DFT results

compound, symmetry, system, observed, theory, remark, result
monoclinic Cu₂In₂SeS₃, C2, Na interstitial (Naᵢ), -, "the study of a defect (r2SCAN, against HSE06's band edges)", -, "defect formation energy for a midgap Fermi level, minimized over the allowed atomic chemical potentials 1.65 eV; energy to form the interstitial from its elemental reservoir at a mid-gap Fermi level -0.21 eV"
Heusler LiAg₂In, Fm3̄m, "neutral In-site vacancy (V_In), in the indium-rich limit", -, r2SCAN, -, E_form 1.3 eV
orthorhombic CdGaSbS, Pca2₁, -, -, r2SCAN+rVV10, -, volume 27 A^3/atom
orthorhombic intermetallic ZrTaOs, Imma, (112)-oriented surface, -, r2SCAN, -, specific surface energy 2.8 J/m²
Ti8Mo2Os, C2/m, -, -, r2SCAN, -, elastic shear modulus 60 GPa; Young's modulus (Y) 160 GPa
YRuSi, P4/nmm, -, -, r2SCAN, another defect is cheaper, E_form of the lowest-energy stoichiometric antisite pair 3.66 eV
CuGe2As3, Cc, (101) surface, -, r2SCAN, "on the second side of (101), O next to Ge, H to As", dissociation barrier of adsorbed H₂O (r2SCAN) 0.51 eV; r2SCAN transition-state energy for H₂O dissociation -0.159 eV; H₂O dissociated-state energy with the fragments next to each other (r2SCAN meta-GGA) -1.10 eV
Ag2GaAlS4, I-4, (110) surface, -, r2SCAN, -, specific surface energy 0.5 J/m²
La2Al17, R-3m, (10-11) surface, -, r2SCAN, -, specific surface energy 0.9 J/m²
rhombohedral Mg₃Cd₂Te₅ (magnesium cadmium telluride), R3m, "neutral Cd-site vacancy (V_Cd), in the cadmium-rich limit", -, r2SCAN+rVV10, -, E_form 3.0 eV
tetragonal intermetallic Ta₅Mo₄Fe, P4/mmm, (001)-oriented surface, -, r2SCAN, -, energy of hydrogen adsorption with the regularized-restored SCAN (r²SCAN) functional -0.63 eV; energy of nitrogen adsorption with the regularized-restored SCAN (r²SCAN) functional -2.85 eV; hydrogen adsorption energy minus nitrogen adsorption energy with the r2SCAN meta-GGA functional 2.22 eV
trigonal Li₂PbSiO₄, P3₁21, -, -, r2SCAN, -, volume 12 A^3/atom
orthorhombic TiTa₂B₄ (titanium tantalum boride), Immm, -, -, r2SCAN, -, elastic shear modulus 238 GPa; Young's modulus (Y) 560 GPa
rhombohedral CuGeAsS, R3m, -, -, r2SCANh, -, heat of formation -0.3 eV atom⁻¹
hexagonal YPdAl, P6̄2m, (112̄1)-oriented surface, -, r2SCAN, -, "Ead (intact H₂S, r2SCAN) -0.70 eV"
rhombohedral CrGeTe₃, R3̄, -, "ordered moment 3 μB (layered van der Waals crystal, ferromagnetic, single crystal, for Cr, 10 K, magnetization), saturation moment per atom 0.6 μB (layered van der Waals honeycomb, single crystal, 2 K, isothermal magnetization)", r2SCAN, the magnetic order is undecided, "maximum on-site magnetic moment 3.22 μ_B; saturation magnetic polarisation Js 0.23 T; lowest energy among non-FM spin configurations, referenced to FM 1 meV per magnetic atom"
orthorhombic BaCu₂Te₂ (barium copper telluride), Pnma, -, -, HSE06, -, calculated E_gap 1.2 eV
CrGe53, F-43m, -, -, r2SCAN, -, magnetization M 0.0 μ_B/atom
tetragonal GaTe (gallium telluride), I4/mmm, -, "GaTe (C2/m): formation enthalpy -78 kJ/mol (298 K, calorimetry)", r2SCAN+rVV10, -, heat of formation -0.2 eV atom⁻¹
Cd2FeSbO6, R3, -, -, r2SCAN+U, -, heat of formation -1.6 eV atom⁻¹
triclinic Cu₁₂IrO₄(PO₄)₃, P1, -, -, r2SCAN, -, bulk modulus B0 82 GPa
Ba2CdSe3, Pnma, "neutral Se vacancy, Se-rich", -, r2SCAN+rVV10, -, E_form 3.1 eV
monoclinic Bi₂GaO₅ (bismuth gallium oxide), C2/c, (001)-oriented surface, -, r2SCAN, -, specific surface energy 0.5 J/m²
defect chalcopyrite CdGa₂Te₄, I4̄, -, -, G0W0 with spin-orbit coupling, -, calculated E_gap 2.0 eV
trigonal CuScS₂ (copper scandium sulfide), P3m1, (112̄0)-oriented surface, -, r2SCAN, -, specific surface energy 0.7 J/m²
orthorhombic Er₃Sb₂Se, Immm, -, -, r2SCAN, 4f moments left out, magnetization M 0.0 μ_B/atom
MgV2O5, Cmcm, -, -, r2SCAN+U, -, "maximum on-site magnetic moment 0.70 μ_B; saturation magnetic polarisation Js 0.00 T; lowest energy among non-FM spin configurations, referenced to FM -3 meV per magnetic atom"
tetragonal MgC₂ (magnesium carbide), P4₂/mnm, -, -, "RPA on RPBE's orbitals, for r2SCAN+rVV10's lowest face", -, surface energy in the random phase approximation 0.44 J/m²
tetragonal K₂BaSnTe₄ (potassium barium tin telluride), I4̄2m, -, "K2BaSnTe4 (cubic): density 4.745 g/cm³ (single crystal, calculated from X-ray cell)", r2SCAN+rVV10, -, theoretical density 4.77 g/cm^3; signed distance to the hull of all other phases (positive above) 2 meV/atom; E_coh 3.35 eV atom⁻¹
trigonal SrCd₂P₂ (strontium cadmium phosphide), P3̄m1, -, -, r2SCAN+rVV10, -, heat of formation -0.8 eV atom⁻¹
orthorhombic CaIn₂S₄ (calcium indium sulfide), Imma, -, "CaIn2S4 (Fd-3m): optical gap 2.03 eV (powder, direct, hydrothermal microspheres, UV-Vis DRS Tauc plot)", HSE06, -, calculated E_gap 1.4 eV
HgZn2Te3, Cc, -, -, HSE06, -, calculated E_gap 1.4 eV